At the GFN1-xTB (tight binding) level, TaSi3CGe3 in Cm shows a calculated band gap of 0.00 eV.
At the DFT-r2SCAN level, Ge9Sn2Si in Cm (+1.5% uniaxial strain along [001]) shows a calculated band gap of 0.00 eV.
According to SCAN, Pb₂ZrHfO₆ in I4mm, tetragonal (on the lattice of Pb2ZrTiO6) has a calculated band gap of 2.56 eV.
At the optB88-vdW level, SnCd3Se2Te2 in Pm (on the lattice of SnGe3Se2Te2) shows a calculated band gap of 0.00 eV.
At the DFT-PBEsol level, Fe₃CoNi₂ in P4/mmm, tetragonal (+2% biaxial strain in the (001) plane) shows a calculated band gap of 0.00 eV.
At the PBE0 level, KScSn₂O₆ in Amm2, orthorhombic (at 4 GPa) shows a calculated band gap of 4.09 eV.
At the HSE06+D3(BJ) level, a two-dimensional structure of ZnIn₂S₄ (-1.2% biaxial strain in its plane) shows a calculated band gap of 0.15 eV.
At the HSEsol level, Ge₂As₂Te₅ in P3̄m1, trigonal (-1.2% biaxial strain in the (0001) plane) shows a calculated band gap of 0.62 eV.
According to revPBE+D3(BJ), Sn₂Ge₂SSe₇ in Cm, monoclinic (remark: doubtful: the gap is so narrow that the bands may be crossed or inverted) has a calculated band gap of 0.09 eV.
At the DFT-PBEsol level, InSc₂AlO₆ in R3, rhombohedral (+1% biaxial strain in the (0001) plane) shows a calculated band gap of 3.55 eV.
Experimentally, Ga2PAs (alloy, F-43m) has a band gap of 2.0 eV (300 K). According to DFT-PBEsol, Ga2PAs in Cm has a calculated band gap of 0.36 eV.
At the DFT-PBE level, Mn₂NiCd in P4/mmm, tetragonal (on the lattice of Mn2NiAg) shows a calculated band gap of 0.00 eV.